{"compound": "La2CoGa8", "space_group": "P4/mmm", "system": "+1% uniaxial strain along [100]", "method": "r2SCAN", "unit cell dimension c [angstrom]": 11.46, "density ρ [g/cm^3]": 6.819, "mean nearest-neighbour distance [angstrom]": 2.815, "minimum first-shell distance around La [angstrom]": 3.083, "largest La–ligand distance in the first coordination shell [angstrom]": 3.455, "mean lateral strain ε_lat [%]": -0.186}
{"compound": "ZnAu2PdY4", "space_group": "No. 166", "system": "-1% [11-20] uniaxial strain", "method": "r2SCAN", "unit cell dimension c [angstrom]": 24.72, "density ρ [g/cm^3]": 8.510, "mean nearest-neighbour distance [angstrom]": 3.031, "minimum first-shell distance around Pd [angstrom]": 3.022, "largest Pd–ligand distance in the first coordination shell [angstrom]": 3.082, "mean lateral strain ε_lat [%]": 0.345}
{"compound": "PbBPO5", "space_group": "P3121", "system": "+2.4% biaxial strain in the (10-10) plane", "method": "r2SCAN", "unit cell dimension c [angstrom]": 7.045, "density ρ [g/cm^3]": 5.566, "mean nearest-neighbour distance [angstrom]": 1.624, "minimum first-shell distance around P [angstrom]": 1.505, "largest P–ligand distance in the first coordination shell [angstrom]": 1.591, "out-of-plane strain ε⊥ for the (10-10) orientation [%]": -1.618, "experiment": "unstrained PbBPO5 (P3121): a = 6.851, c = 6.821 Å (diffraction)"}
{"compound": "Zr2SnSSe5", "space_group": "P3m1", "method": "r²SCAN+D3(BJ)", "remark": "doubtful", "unit cell dimension c [angstrom]": 18.43}
{"compound": "AgLa5S8", "space_group": "No. 82", "system": "(100)-plane biaxial strain: +1.6%", "method": "HSE06", "unit cell dimension c [angstrom]": 8.884, "density ρ [g/cm^3]": 5.242, "mean nearest-neighbour distance [angstrom]": 2.851, "minimum first-shell distance around La [angstrom]": 2.860, "largest La–ligand distance in the first coordination shell [angstrom]": 3.303, "out-of-plane strain ε⊥ for the (100) orientation [%]": -1.119}
{"compound": "PtSn2Te6", "space_group": "No. 164", "system": "(10-10)-plane biaxial strain: -1.2%", "method": "r²SCAN+rVV10", "unit cell dimension c [angstrom]": 18.01, "density ρ [g/cm^3]": 7.543, "mean nearest-neighbour distance [angstrom]": 2.869, "minimum first-shell distance around Te [angstrom]": 2.708, "largest Te–ligand distance in the first coordination shell [angstrom]": 3.560, "out-of-plane strain ε⊥ for the (10-10) orientation [%]": 0.979}
{"compound": "CaLaZn", "space_group": "I4mm", "system": "-1.6% uniaxial strain along [100]", "method": "r2SCAN", "unit cell dimension c [angstrom]": 13.78, "density ρ [g/cm^3]": 4.448, "mean nearest-neighbour distance [angstrom]": 3.163, "minimum first-shell distance around Zn [angstrom]": 3.159, "largest Zn–ligand distance in the first coordination shell [angstrom]": 3.172, "mean lateral strain ε_lat [%]": 0.381}
{"compound": "Pd4BaO8", "space_group": "No. 166", "method": "r2SCAN", "remark": "doubtful", "unit cell dimension c [angstrom]": 18.74}
{"compound": "Co4P4Se3S", "space_group": "No. 146", "system": "(11-20)-plane biaxial strain: +1%", "method": "HSE06", "unit cell dimension c [angstrom]": 9.674, "density ρ [g/cm^3]": 6.118, "mean nearest-neighbour distance [angstrom]": 2.246, "minimum first-shell distance around Se [angstrom]": 2.266, "largest Se–ligand distance in the first coordination shell [angstrom]": 2.375, "out-of-plane strain ε⊥ for the (11-20) orientation [%]": -0.402}
{"compound": "D019 Ir3W", "system": "(11-20)-plane biaxial strain: +0.8%", "method": "r2SCAN", "unit cell dimension c [angstrom]": 4.440, "density ρ [g/cm^3]": 21.50, "mean nearest-neighbour distance [angstrom]": 2.731, "minimum first-shell distance around W [angstrom]": 2.733, "largest W–ligand distance in the first coordination shell [angstrom]": 2.775, "out-of-plane strain ε⊥ for the (11-20) orientation [%]": -0.511, "experiment": "unstrained Ir3W (P63/mmc): a = 5.499, c = 4.394 Å (powder, time-of-flight neutron diffraction)"}
{"compound": "PtCuF6", "space_group": "R-3", "system": "at 4 GPa", "method": "r2SCAN", "remark": "doubtful", "unit cell dimension c [angstrom]": 13.73, "avg. NN distance at the Cu site (6 neighbors) [angstrom]": 1.973}
{"compound": "PtN2O2", "space_group": "No. 166", "system": "-1.2% [1-100] uniaxial strain", "method": "r²SCAN+D3(BJ)", "remark": "doubtful: two programs disagree under rev-vdW-DF2", "unit cell dimension c [angstrom]": 23.66}
{"compound": "SnMg3Se2Te2", "space_group": "No. 160", "system": "(11-20)-plane biaxial strain: +1.2%", "method": "r2SCAN", "unit cell dimension c [angstrom]": 41.32, "density ρ [g/cm^3]": 4.940, "mean nearest-neighbour distance [angstrom]": 2.873, "minimum first-shell distance around Te [angstrom]": 2.918, "largest Te–ligand distance in the first coordination shell [angstrom]": 3.129, "out-of-plane strain ε⊥ for the (11-20) orientation [%]": -0.871}
{"compound": "Au2InSb", "space_group": "No. 123", "system": "+1% [100] uniaxial strain", "method": "r2SCAN", "unit cell dimension c [angstrom]": 5.720, "density ρ [g/cm^3]": 11.36, "mean nearest-neighbour distance [angstrom]": 2.839, "minimum first-shell distance around Au [angstrom]": 2.839, "largest Au–ligand distance in the first coordination shell [angstrom]": 2.860, "mean lateral strain ε_lat [%]": -0.424}
{"compound": "1T-SnSe2", "space_group": "P-3m1", "system": "-0.75% biaxial strain in the (10-10) plane", "method": "HSE06+D3", "unit cell dimension c [angstrom]": 6.373, "density ρ [g/cm^3]": 5.755, "mean nearest-neighbour distance [angstrom]": 2.693, "minimum first-shell distance around Sn [angstrom]": 2.693, "largest Sn–ligand distance in the first coordination shell [angstrom]": 2.705, "out-of-plane strain ε⊥ for the (10-10) orientation [%]": 0.246, "experiment": "unstrained SnSe2 (P-3m1): c = 6.14 Å (powder, X-ray diffraction); unstrained SnSe2 (trigonal, P-3m1): density = 6.01 g/cm³"}
{"compound": "niobium disulphide", "space_group": "No. 166", "system": "-3% [11-20] uniaxial strain", "method": "r²SCAN+D3(BJ)", "unit cell dimension c [angstrom]": 18.21, "density ρ [g/cm^3]": 4.467, "mean nearest-neighbour distance [angstrom]": 2.462, "minimum first-shell distance around S [angstrom]": 2.462, "largest S–ligand distance in the first coordination shell [angstrom]": 2.475, "mean lateral strain ε_lat [%]": 0.620, "experiment": "unstrained NbS2 (rhombohedral, R3m): density = 4.4 g/cm³ (298 K)"}
{"compound": "Al4Se3S", "space_group": "P3m1", "method": "r²SCAN+D3(BJ)", "remark": "doubtful", "unit cell dimension c [angstrom]": 16.26}
{"compound": "magnesia", "space_group": "No. 160", "method": "r2SCAN", "remark": "doubtful: two programs disagree under PBEsol", "unit cell dimension c [angstrom]": 23.20}
{"compound": "Ru2Ir9Co", "space_group": "P4/mmm", "system": "+1% biaxial strain in the (100) plane", "method": "PBEsol", "unit cell dimension c [angstrom]": 11.49, "density ρ [g/cm^3]": 19.94, "mean nearest-neighbour distance [angstrom]": 2.674, "minimum first-shell distance around Co [angstrom]": 2.668, "largest Co–ligand distance in the first coordination shell [angstrom]": 2.697, "out-of-plane strain ε⊥ for the (100) orientation [%]": -0.782}
{"compound": "dolomite-type MgCdC2O6", "space_group": "R-3", "system": "-4.5% uniaxial strain along [11-20]", "method": "r2SCAN", "unit cell dimension c [angstrom]": 15.84, "density ρ [g/cm^3]": 4.189, "mean nearest-neighbour distance [angstrom]": 1.461, "minimum first-shell distance around Mg [angstrom]": 2.028, "largest Mg–ligand distance in the first coordination shell [angstrom]": 2.092, "mean lateral strain ε_lat [%]": 1.684, "experiment": "unstrained MgCdC2O6 (R-3): a = 4.779, c = 15.688 Å (295 K, powder XRD)"}
{"compound": "anatase TiO2", "space_group": "I41/amd", "system": "-1% uniaxial strain along [100]", "method": "HSE06", "unit cell dimension c [angstrom]": 9.658, "density ρ [g/cm^3]": 3.911, "mean nearest-neighbour distance [angstrom]": 1.920, "minimum first-shell distance around O [angstrom]": 1.914, "largest O–ligand distance in the first coordination shell [angstrom]": 1.997, "mean lateral strain ε_lat [%]": 0.397, "experiment": "unstrained TiO2 (anatase, I41/amd): a = 3.785, c = 9.513 Å (powder, diffraction database), density = 3.9 g/cm³"}
{"compound": "LiPdSr2As2", "space_group": "No. 187", "system": "-1% [010] uniaxial strain", "method": "r2SCAN", "unit cell dimension c [angstrom]": 8.662, "density ρ [g/cm^3]": 5.162, "mean nearest-neighbour distance [angstrom]": 2.758, "minimum first-shell distance around As [angstrom]": 2.499, "largest As–ligand distance in the first coordination shell [angstrom]": 2.513, "mean lateral strain ε_lat [%]": 0.278}
{"compound": "NbRbCs2OF5", "space_group": "No. 107", "system": "(100)-plane biaxial strain: +2%", "method": "r2SCAN", "unit cell dimension c [angstrom]": 9.538, "density ρ [g/cm^3]": 4.342, "mean nearest-neighbour distance [angstrom]": 2.315, "minimum first-shell distance around O [angstrom]": 1.784, "largest O–ligand distance in the first coordination shell [angstrom]": 1.784, "out-of-plane strain ε⊥ for the (100) orientation [%]": -1.928}
{"compound": "1T-vanadium disulfide", "system": "(10-10)-plane biaxial strain: -1%", "method": "r²SCAN+D3(BJ)", "unit cell dimension c [angstrom]": 5.721, "density ρ [g/cm^3]": 3.851, "mean nearest-neighbour distance [angstrom]": 2.328, "minimum first-shell distance around V [angstrom]": 2.328, "largest V–ligand distance in the first coordination shell [angstrom]": 2.336, "out-of-plane strain ε⊥ for the (10-10) orientation [%]": 0.248, "experiment": "unstrained VS2 (octahedral, P-3m1): a = 3.29, c = 5.66 Å (metal-rich sample)"}
{"compound": "americium", "space_group": "No. 139", "method": "PBEsol", "remark": "doubtful", "unit cell dimension c [angstrom]": 4.038, "mean nearest-neighbour distance [angstrom]": 3.132}
{"compound": "MgMnCu4Zn2", "space_group": "P4/mmm", "system": "+1.5% biaxial strain in the (100) plane", "method": "r2SCAN", "unit cell dimension c [angstrom]": 6.168, "density ρ [g/cm^3]": 7.167, "mean nearest-neighbour distance [angstrom]": 2.560, "minimum first-shell distance around Mn [angstrom]": 2.553, "largest Mn–ligand distance in the first coordination shell [angstrom]": 2.582}
{"compound": "HfBi2PbO6", "space_group": "No. 146", "method": "HSE06", "remark": "doubtful: two programs disagree under PBEsol", "unit cell dimension c [angstrom]": 15.12, "avg. NN distance at the Pb site (6 neighbors) [angstrom]": 2.545}
{"compound": "diphosphorus trioxide", "space_group": "No. 160", "method": "HSE06+D3", "remark": "doubtful: two programs disagree under rVV10", "unit cell dimension c [angstrom]": 12.38}
{"compound": "OI2", "space_group": "No. 141", "system": "P = 0.5 GPa", "method": "r²SCAN+D3(BJ)", "remark": "doubtful", "unit cell dimension c [angstrom]": 9.048, "mean nearest-neighbour distance [angstrom]": 2.094, "mean radius of the first coordination shell around the iodine site [angstrom]": 2.094}
{"compound": "Al2CuMo", "space_group": "No. 123", "system": "(100)-plane biaxial strain: -2.4%", "method": "r2SCAN", "unit cell dimension c [angstrom]": 3.422, "density ρ [g/cm^3]": 6.512, "mean nearest-neighbour distance [angstrom]": 2.589, "minimum first-shell distance around Mo [angstrom]": 2.589, "largest Mo–ligand distance in the first coordination shell [angstrom]": 2.822, "out-of-plane strain ε⊥ for the (100) orientation [%]": 2.733}
{"compound": "scheelite SrWO4", "space_group": "I41/a", "system": "-1.5% uniaxial strain along [110]", "method": "HSE06", "unit cell dimension c [angstrom]": 12.06, "density ρ [g/cm^3]": 6.270, "mean nearest-neighbour distance [angstrom]": 1.919, "minimum first-shell distance around O [angstrom]": 1.783, "largest O–ligand distance in the first coordination shell [angstrom]": 1.786, "mean lateral strain ε_lat [%]": 0.445, "experiment": "unstrained SrWO4 (scheelite type, I41/a): a = 5.4, c = 11.91 Å; unstrained SrWO4 (scheelite, I41/a): density = 6.35 g/cm³ (calculated from X-ray cell)"}
{"compound": "ScRhIn5", "space_group": "P4/mmm", "system": "+0.5% uniaxial strain along [100]", "method": "r2SCAN", "unit cell dimension c [angstrom]": 7.290, "density ρ [g/cm^3]": 7.818, "mean nearest-neighbour distance [angstrom]": 2.851, "minimum first-shell distance around In [angstrom]": 2.732, "largest In–ligand distance in the first coordination shell [angstrom]": 3.243, "mean lateral strain ε_lat [%]": -0.120}